TaNbCN (Cm), +2.4% uniaxial strain along [100]
functional: DFT-PBE
lattice constant a: 7.929 Å
lattice parameter b: 2.995 Å
c-axis length: 5.248 Å
density: 10.96 g/cm^3
mean nearest-neighbour distance: 2.222 Å
shortest Nb–X distance (X in the first shell): 2.213 Å

triclinic FeGe4Ni7O16 (P-1)
functional: PBE+U
lattice constant a: 4.967 Å
lattice parameter b: 6.033 Å
c-axis length: 10.36 Å

rhombohedral KS2Y (R-3m), at 3 GPa
functional: DFT-PBE
lattice constant a: 3.974 Å
c-axis length: 21.52 Å
density: 3.253 g/cm^3
mean nearest-neighbour distance: 2.827 Å
shortest K–X distance (X in the first shell): 3.111 Å
largest K–ligand distance in the first coordination shell: 3.111 Å
measured: KS2Y (R-3m) at ambient pressure: a = 4.022 Å (X-ray diffraction)

monoclinic ordered Al0.8Ga0.2P0.8Sb0.2 (Cm)
functional: DFT-PBE
lattice constant a: 20.77 Å
lattice parameter b: 3.992 Å
c-axis length: 5.630 Å
density: 3.128 g/cm^3
mean nearest-neighbour distance: 2.411 Å
β (conventional cell): 105.7 deg